Computed values

At the r2SCAN level, Co7InN2 (Fm-3m, #225) shows a maximum local magnetic moment of 2.14 Bohr magnetons, a magnetic polarization J of 1.12 T, a magnitude of the spin polarisation of the Fermi-level density of states of 78 % and an energy of the lowest non-ferromagnetic order relative to the ferromagnetic state of 84 meV per magnetic atom. At the r2SCAN level, SrNi2Pt3 (P6/mmm, #191) shows a maximum local magnetic moment of 0.54 Bohr magnetons, a magnetic polarization J of 0.00 T, a magnitude of the spin polarisation of the Fermi-level density of states of 0.00 % and an energy of the lowest non-ferromagnetic order relative to the ferromagnetic state of -17 meV per magnetic atom. According to r2SCAN+rVV10, Fe4Co (I4/mmm, #139) has a maximum local magnetic moment of 2.88 Bohr magnetons, a magnetic polarization J of 2.53 T, a magnitude of the spin polarisation of the Fermi-level density of states of 37 % and an energy of the lowest non-ferromagnetic order relative to the ferromagnetic state of 152 meV per magnetic atom. At the r2SCAN level, LaCu3Cr4O12 (Im-3, #204) shows a maximum local magnetic moment of 2.11 Bohr magnetons, a magnetic polarization J of 0.00 T and an energy of the lowest non-ferromagnetic order relative to the ferromagnetic state of -158 meV per magnetic atom. Experiment gives it an ordered moment of 1.6 μB (for Cr, 5 K, neutron powder diffraction). According to r2SCAN+U+rVV10, calcium ferrite (CaFe2O4) has a maximum local magnetic moment of 3.97 Bohr magnetons, a magnetic polarization J of 0.00 T and an energy of the lowest non-ferromagnetic order relative to the ferromagnetic state of -99 meV per magnetic atom. In the lab, CaFe2O4 (Pnma) shows an ordered moment of 4 μB (for Fe, 4.2 K). According to r2SCAN, CeCu4Si3 (P4/mmm) (remark: the magnetic order is undecided) has a maximum local magnetic moment of 0.71 Bohr magnetons, a magnetic polarization J of 0.07 T and a magnitude of the spin polarisation of the Fermi-level density of states of 38 %. According to PBEsol, Hf4CoAg (P4/mmm, #123) (remark: the magnetic order is undecided) has a maximum local magnetic moment of 0.48 Bohr magnetons, a magnetic polarization J of 0.00 T, a magnitude of the spin polarisation of the Fermi-level density of states of 0.00 % and an energy of the lowest non-ferromagnetic order relative to the ferromagnetic state of -1 meV per magnetic atom. At the r2SCAN level, NiV15Si8O56 (R3) (remark: the magnetic order is undecided) shows a maximum local magnetic moment of 2.03 Bohr magnetons, a magnetic polarization J of 0.05 T and an energy of the lowest non-ferromagnetic order relative to the ferromagnetic state of 0.0 meV per magnetic atom.